Within PET-OMAD-S (machine-learned potential), a neutral Sb-on-Bi antisite (site 2 of 2) in GeBi2Sb2Te7 (space group P3m1) (36-atom cell, from the pure elements) (remark: doubtful: it includes the strain energy of another functional's geometry) is found to have a defect formation energy of 0.3 eV. Mg₅Zn₂Se₇ (magnesium zinc selenide) (space group Immm) was studied in r2SCAN, where its cell parameter a equals 3.837 Å, its unit cell dimension b equals 5.428 Å, its cell parameter along the c axis equals 26.83 Å, its ρ_calc equals 4.786 g cm⁻³, its mean NN distance equals 2.697 Å and its mean interatomic distance between zinc and its 6 nearest neighbouring atoms equals 2.695 Å. Within MACE-MPA-0 (machine-learned potential), paraelectric cesium dihydrogen phosphate is found to have an atomic volume of 15 Å³/atom. Experiment gives CsH2PO4 (P21/m) a volume of 14.67 Å³/atom (diffraction). The (11-20) surface of wurtzite HgSe (space group P63mc) (4.3 Å film) was studied in PBEsol, where its surface energy γ equals 0.1 J m⁻². The (11-20) surface of CdZn4S5 (space group R3m) (5.8 Å film) was studied in r2SCAN, where its E_vac − E_CBM equals 3.5 eV. Within r2SCAN, a (100) film of CoNiCu (about 12 Å thick ({0001} on the underlying hexagonal axes)) is found to have a work function φ of 5.3 eV. Pb substituting for Hf in HfZrN2 (space group Pmma) (25% Pb) was studied in revPBE, where its DOS within ~0.4 eV of EF equals 0.303 states/eV per atom. Within EAM (force field), the (001) face of Cu-Al compound CuAl₄ (space group C2/m) (17.8 Å film) is found to have a surface energy γ of 1.0 J m⁻². Within LDA, the Ca-In compound CaIn (space group I4/mmm) is found to have a DOS within ~0.4 eV of EF of 0.452 states/eV per atom. The (010) face of indium monosulfide (InS) (space group Pnnm) (21.4 Å film) was studied in PBEsol (remark: doubtful: it includes the strain energy of another functional's geometry), where its surface energy γ equals 0.9 J m⁻². CdSnI3Br (space group Cm) was studied in rev-vdW-DF2, where its ρ_calc equals 5.186 g cm⁻³, its mean NN distance equals 2.968 Å, its cell parameter a equals 13.88 Å, its unit cell dimension b equals 4.302 Å, its cell parameter along the c axis equals 7.558 Å and its angle between the a and c axes of the conventional cell equals 101.0 deg. Cl_O in Ba₂CuO₂Se (space group P4/mmm) (1 in 8) was studied in PBE, where its cell parameter a equals 4.164 Å, its cell parameter along the c axis equals 7.572 Å, its mean dopant–neighbour distance over the 2 closest atoms equals 2.252 Å and its atomic volume change ΔΩ/Ω0 equals 3.889 %. An atomically thin sheet of CdBiO₂Cl (space group P2₁/m) (1 layer) was studied in HSE06@PBE, where its computed Eg (direct) equals 4.346 eV. A sheet of Hf3S4Se2 (space group Cm) (1 layer) was studied in PBE+D3(BJ), where its computed Eg (direct) equals 0.990 eV. Within r2SCAN, InGaO₃ (indium gallium oxide) (space group R32) (remark: doubtful) is found to have a directionally averaged hole effective mass (harmonic mean) of 1.997 m_e. The (112̄0) face of Al₃NPAs (space group P3m1) (5.5 Å film) was studied in r2SCAN, where its E_vac − E_CBM equals 4.5 eV. Within PET-OMat-S (machine-learned potential), neutral Liᵢ in rocksalt lithium chloride (54-atom cell, Li-rich) is found to have a defect formation energy of 0.4 eV. Within PBEsol, the (112̄0) face of ScAlN₂ (scandium aluminum nitride) (space group P3m1) (8.3 Å film) is found to have an E_vac − E_CBM of 2.2 eV. Within MACE-MPA-0 (machine-learned potential), Janus PtSSe (space group P3m1) (remark: doubtful: it includes the strain energy of another functional's geometry) is found to have a heat of formation of -0.3 eV/atom. Within PBE, neutral Ge_Sb in ScGe₂SbTe₅ (space group P3m1) (36-atom cell, from the pure elements) (remark: doubtful: it includes the strain energy of another functional's geometry) is found to have a defect formation energy of -0.1 eV. Within PET-OMat-S (machine-learned potential), Pd₂Au₃CuSbSi₃ (space group Pm) is found to have a maximum zone-centre vibrational frequency of the computational cell of 369.3 1/cm. The (100) surface of Ga2Al3P3As2 (space group Imm2) (7.9 Å film) was studied in PBE0@PBE, where its computed Eg (direct) equals 2.631 eV. the Ru-Co compound Ru₃Co (space group Imm2) was studied in PBEsol, where its net magnetic moment μ equals 0.2 Bohr magnetons per atom. SnSSe (space group Imma) was studied in PET-MAD-S 1.6 (machine-learned potential), where its atomic volume equals 25 Å³/atom.